Computed values

PBE gives EuMnCl4 in Cmcm, no. 63 a formation energy of -1.74 eV/atom.
PBE gives Mg2Ni3Si Laves phase a formation energy of -0.47 eV/atom.
r2SCAN+rVV10 gives Mg3SbAs in P3m1, no. 156 a formation energy of -0.60 eV/atom.
r2SCANh gives Li2ZnAl2S5 in P21, no. 4 a formation energy of -1.41 eV/atom.
PBE predicts that Bi2NiMnO6 in I4/m, no. 87 has a formation energy of -1.17 eV/atom.
r2SCAN gives MnBe4Zn in F-43m, no. 216 a formation energy of -0.09 eV/atom.
PBE gives LaFe3Si2 in Imma, no. 74 a formation energy of -0.42 eV/atom.
r2SCAN gives TiCuAs in Pnma, no. 62 a formation energy of -0.57 eV/atom.
PBE gives KTaH6 in P-4m2 (no spin) a formation energy of 0.05 eV/atom.
HSE06 gives BiCu2In3Te4 in I-4m2, no. 119 a formation energy of -0.34 eV/atom.
r2SCAN+U predicts that Cs3Cr2F12 in R3m, no. 160 has a formation energy of -2.81 eV/atom.
r2SCAN+D4 predicts that (C2H8N)2(Br2)Br2 in C2/m, no. 12 has a formation energy of -0.31 eV/atom.
r2SCAN+rVV10 predicts that chalcopyrite CuAlTe2 has a formation energy of -0.40 eV/atom.
r2SCAN predicts that Sr2PtH4 in I4/mmm has a formation energy of -0.70 eV/atom.
Experiment gives GaSe (P-6m2) a formation enthalpy of -0.824 eV/atom (298 K). r2SCAN+rVV10 gives GaSe in P-6m2 a formation energy of -0.68 eV/atom.
r2SCAN gives Ni2Te in R-3m, no. 166 a formation energy of -0.12 eV/atom.